DFT results

Crystal  Space group  Case  experiment  Theory  Remark  Result
CdHgSSe  P3m1  -0.75% uniaxial strain along [11-20]  -  PET-OMat-S (machine-learned potential)  -  lowest zone-centre optic mode frequency (negative when imaginary) 31.90 1/cm
InGa3Al3As7  #8  -  -  rSCAN  -  harmonic mean of the directional hole effective masses 0.189 m0
WMo2  #12  +3.6% shear deformation between [010] and [001]  -  EAM (force field)  -  total energy per atom referenced to zero strain 8.964 meV per atom; shear stress τ 5.024 GPa
ordered Ta0.5Nb0.5N  #187  -  -  PBEsol  -  lattice constant a 2.929 Å; c lattice constant 11.46 Å; D_calc 11.77 g/cm3; average nearest-neighbor distance 2.212 Å; minimum first-shell distance around Ta 2.209 Å; largest Ta–ligand distance in the first coordination shell 2.218 Å
ordered Cd0.25Mg0.75O  #156  +1.8% shear deformation between [0001] and [11-20]  -  PBE  -  computed energy band gap 1.21 eV
ordered ZnS0.5Te0.5  #156  -  -  HSEsol  -  computed direct band gap 1.176 eV
AlB4N5  #160  -  -  r2SCAN  -  harmonic mean of the directional hole effective masses 0.958 m0
ordered Si0.5Ge0.5  #186  -  Si0.5Ge0.5 (diamond-type random alloy, Fd-3m): highest zone-centre phonon 490 cm⁻¹ (film, 300 K, Raman scattering)  GFN1-xTB (tight binding)  without LO-TO splitting  highest-frequency Γ mode without LO–TO splitting 437 1/cm